Calculated properties

Calculations on MoSi2 (P4/mmm) with DFT-PBEsol (remark: without LO-TO splitting) yield a highest Γ-point phonon frequency of 454 cm-1. As measured, MoSi2 (I4/mmm) has a highest zone-centre phonon of 440 cm⁻¹ (Raman scattering).

Calculations on GeO₂ (I4/m) with SevenNet-0+D3(BJ) (machine-learned potential) (remark: without LO-TO splitting) yield a highest Γ-point phonon frequency of 762 cm-1. In the lab, GeO2 (rutile, P42/mnm) shows a highest zone-centre phonon of 870 cm⁻¹ (B2g Raman).

With DFT (r2SCAN), we obtain for ordered Ba₀.₅Sr₀.₅SeO₃ (R3̄) ([11̄00] axis strained uniaxially by +1%) (remark: without LO-TO splitting) a highest Γ-point phonon frequency of 793 cm-1.

With DFT-PBEsol, we obtain for ordered GeS₀.₂₅Se₀.₂₅Te₀.₅ (R3m) (biaxial ε∥ = -1%, (0001) plane) (remark: without LO-TO splitting) a highest Γ-point phonon frequency of 229 cm-1.

Calculations on cubic BAs (F-43m) (+2% uniaxial strain along [001]) with DFT-PBEsol (remark: without LO-TO splitting) yield a highest Γ-point phonon frequency of 684 cm-1. As measured, unstrained BAs (zinc blende, F-43m) has a highest zone-centre phonon of 698 cm⁻¹ (single crystal, 294 K, Raman spectroscopy).

Calculations on AlFe₂Zr₂ (Immm) with hybrid DFT (HSE06) (remark: without LO-TO splitting) yield a highest Γ-point phonon frequency of 330 cm-1.

With DFT-PBEsol, we obtain for ordered Ta₀.₂₅Nb₀.₇₅Mo (Pmm2) (remark: without LO-TO splitting) a highest Γ-point phonon frequency of 274 cm-1.

With DFT (r2SCAN), we obtain for Cu₃Pt (Pm3̄m) ([110] axis strained uniaxially by +2%) (remark: without LO-TO splitting) a highest Γ-point phonon frequency of 233 cm-1.

Calculations on Ca4Pt (Pm-3m) with hybrid DFT (HSE06) (remark: without LO-TO splitting) yield a highest Γ-point phonon frequency of 208 cm-1.

Calculations on AlTi₂LaC (P4/mmm) with DFT (r2SCAN) (remark: doubtful: the cells may be in different spin or electronic states, so their differences needn't come from the stated change; without LO-TO splitting) yield a highest Γ-point phonon frequency of 548 cm-1.

With SevenNet-l3i5 (machine-learned potential), we obtain for GaCaH₅ (P2₁) (biaxial ε∥ = +2%, (001) plane) (remark: without LO-TO splitting) a highest Γ-point phonon frequency of 2004 cm-1.

Calculations on AlGa₂PAs₂ (Imm2) with DFT-PBEsol (remark: without LO-TO splitting) yield a highest Γ-point phonon frequency of 414 cm-1.

With DFT (r2SCAN), we obtain for Al₅C₃N (P6₃mc) (biaxial ε∥ = +1%, (0001) plane) (remark: without LO-TO splitting) a highest Γ-point phonon frequency of 894 cm-1. In experiments on unstrained Al5C3N (P63mc), the highest zone-centre phonon is 855 cm⁻¹ (powder, Raman backscattering).

With DFT-PBEsol, we obtain for ordered Hg₀.₂Zn₀.₈Te (I4̄m2) (strained +3.6% in shear between [100] and [001]) (remark: without LO-TO splitting) a highest Γ-point phonon frequency of 194 cm-1.

With SevenNet-l3i5 (machine-learned potential), we obtain for AlGa₂YN₄ (Pm) (remark: without LO-TO splitting) a highest Γ-point phonon frequency of 757 cm-1.

With DFT-PBEsol, we obtain for AlMn₃Cr₂ (P4/mmm) (biaxial ε∥ = +3%, (001) plane) (remark: without LO-TO splitting) a highest Γ-point phonon frequency of 379 cm-1.